With PBEsol, we obtain for C15 HfW$_{2}$ in #227 (+1% [111] uniaxial strain, lateral dimensions fixed) an intrinsic resistivity at 300 K of 11.3 micro-ohm cm.
Calculations on GaIn$_{2}$N$_{3}$ in #164 ((0001) in-plane biaxial strain of +2%) with PBEsol yield a V/N of 11.8 Å³ per atom.
With PBEsol, we obtain for ceria (CeO2) in Fm-3m (at 2.5 GPa) a cell parameter a of 5.375 Å, a density ρ of 7.361 g/cm^3, an average nearest-neighbour interatomic distance of 2.328 Å, a shortest center-to-vertex distance in the O coordination polyhedron of 2.328 Å, a first-shell O bond distance (max.) of 2.328 Å and a volume strain ε$_{V}$ of -1.245 %. As measured, CeO2 (Fm-3m) at ambient pressure has a density of 7.3 g/cm³ (given as specific gravity). As measured, CeO2 (fluorite, Fm-3m) at ambient pressure has a = 5.41 Å (X-ray diffraction).
Calculations on Al$_{2}$C$_{2}$Sn in #164 with revPBE yield an electronic density of states near the Fermi level (within about 0.2 eV) of 0.243 states/eV per atom.
With PBEsol, we obtain for AlN$_{2}$Sc in #115 an ε$_{s}$ of 11.1.
With PBE, we obtain for zinc-blende BeSe in #216 (-2.25% biaxial strain parallel to (001), zero out-of-plane strain) a m$_{e}$* of 0.34 m_e.
With PBE, we obtain for BTa$_{2}$ in #164 (with the lattice vectors of Ta$_{2}$C) an electronic density of states near the Fermi level (within about 0.2 eV) of 0.663 states/eV per atom and an average v$_{F}$ of 4.171 10⁵ m/s.
With PBEsol, we obtain for B1 AsSc (under 5 GPa pressure) a Voigt-Reuss-Hill Poisson ratio ν$_{VRH}$ of 0.261, a longitudinal wave speed c$_{L}$ in a polycrystal of 6.129 km s⁻¹, a polycrystalline transverse sound velocity of 3.484 km s⁻¹ and a Debye characteristic temperature from elastic data of 432.8 K.
Calculations on CdTe in P63/mmc with PBE yield a V/N of 29.1 Å³ per atom. Experiment gives CdTe (F-43m) a volume of 34.01 Å³/atom (diffraction).
Calculations on InNTi$_{2}$ MAX phase with PBEsol yield an E$_{f}$ of -1.22 eV atom⁻¹.
Calculations on MgGeN2 in R-3m with PET-OMat-S (machine-learned potential) yield a bulk modulus of 189 GPa.
With PBEsol, we obtain for D022 TaAl3 in I4/mmm (-1.2% biaxial strain in the (110) plane) (remark: without LO-TO splitting) a highest phonon wavenumber at q = 0 (without LO–TO splitting) of 382 cm⁻¹.
With PBEsol, we obtain for KO$_{2}$Y in #166 an E$_{f}$ of -2.87 eV atom⁻¹.
With PBEsol, we obtain for NaNSe3 in R-3c (remark: without LO-TO splitting) a highest phonon wavenumber at q = 0 (without LO–TO splitting) of 690 cm⁻¹.
With PBEsol, we obtain for O$_{4}$TiZr in #119 (remark: doubtful: the cell and its end members may not have kept one structure) an E$_{mix}$ (ref. TiO$_{2}$ and ZrO$_{2}$, both I41/amd) of 29.39 meV per atom.
With PBE, we obtain for BIn$_{3}$P$_{4}$ in #215 a m$_{e}$* of 0.28 m_e.